intermetallic KZnBi (P63/mmc) by r2SCAN → ρ_calc 5.17 g/cc, ΔE vs. competing phases -46 meV/atom, cohesive energy per atom 1.92 eV atom⁻¹, D(EF) 0.02 per eV per atom
neptunium fluoride NpF4 (C2) by r2SCAN → maximum local moment m_max 2.62 μ_B, magnetisation μ0M 0.00 T, min(E_non-FM) − EFM -1 meV per magnetic atom
YNi5 (P6/mmm) by PBE → average volume per atom 13.7 A^3/atom; vs measured: volume = 13.58 Å³/atom (diffraction)
cesium bismuth tantalum oxide CsBiTa2O7 (Amm2) by r2SCAN → heat of formation -2.59 eV atom⁻¹
erbium cadmium germanide Er2CdGe2 (P4/mbm) by r2SCAN → energy released on O2 uptake 10.69 eV per molecule, first-step O2 uptake by mass 5.4 %
cesium chromium oxide Cs2CrO4 (P-3m1) by r2SCAN → ρ_calc 4.08 g/cc, cohesive energy per atom 4.45 eV atom⁻¹; vs measured: Cs2CrO4 (phase not stated): density = 4.237 g/cm³ (orthorhombic)
strontium aluminum selenide SrAl2Se4 (I422) by r2SCAN+rVV10 → heat of formation -1.45 eV atom⁻¹
nickel iridium aluminum silicide NiIr3AlSi3 (R3) by r2SCAN → average volume per atom 13.0 A^3/atom
scandium iron germanide ScFeGe (P-62m) by PBE → maximum local moment m_max 2.10 μ_B, magnetisation μ0M 0.00 T, magnitude of the spin polarization at the Fermi level 0.0 %, min(E_non-FM) − EFM -28 meV per magnetic atom; vs measured: ordered moment = 0.53 μB (for Fe, at 4 K, by neutron diffraction, on a single crystal)
Na2UF8 (I4/mmm) by r2SCAN+rVV10 → ρ_calc 4.73 g/cc, ΔE vs. competing phases -56 meV/atom, cohesive energy per atom 4.76 eV atom⁻¹
cesium bismuth fluoride CsBiF6 (R-3) by PBE0 → heat of formation -2.29 eV atom⁻¹
Al4HfO8 (C2/m) by HSE06 → net spin moment 0.00 μB/atom
magnesium manganese iron fluoride MgMnFeF6 (P42nm) by r2SCAN+U → heat of formation -3.11 eV atom⁻¹
thallium manganese fluoride Tl2MnF6 (F-43m) by PBE+U → net spin moment 0.00 μB/atom
FeICl (I212121) by r2SCAN+U → ρ_calc 3.40 g/cc, ΔE vs. competing phases 54 meV/atom
vanadium sulfide V3S4 (C2/m) by r2SCAN → ρ_calc 4.01 g/cc, ΔE vs. competing phases -38 meV/atom, cohesive energy per atom 4.99 eV atom⁻¹, D(EF) 0.07 per eV per atom
uranium nickel silicide U2NiSi3 (P6/mmm) by r2SCAN → maximum local moment m_max 2.32 μ_B, magnetisation μ0M 0.00 T, magnitude of the spin polarization at the Fermi level 0.0 %, min(E_non-FM) − EFM -24 meV per magnetic atom
iron molybdenum oxide Fe3MoO6 (P21) by r2SCAN+U → average volume per atom 11.2 A^3/atom
yttrium platinum iodide Y2PtI2 (P-3m1) by r2SCAN+rVV10 → net spin moment 0.00 μB/atom
vanadium rhenium boride V3ReB4 (Pmm2) by r2SCAN → incompressibility 314 GPa
chromium oxide Cr2O3 (P6322) by r2SCAN+U → heat of formation -2.23 eV atom⁻¹; vs measured: Cr2O3 (trigonal, R-3c): formation enthalpy = -1141 kJ/mol, or -2.365 eV/atom
Fe9NbO16 (P3m1) by r2SCAN+U → average volume per atom 11.0 A^3/atom
CaAl2O4 (R3m) by r2SCAN → average volume per atom 19.0 A^3/atom; vs measured: CaAl2O4 (P21/c): volume = 12.76 Å³/atom (diffraction)
terbium iridium germanide TbIrGe2 (Immm) by r2SCAN (remark: 4f moments left out) → net spin moment 0.00 μB/atom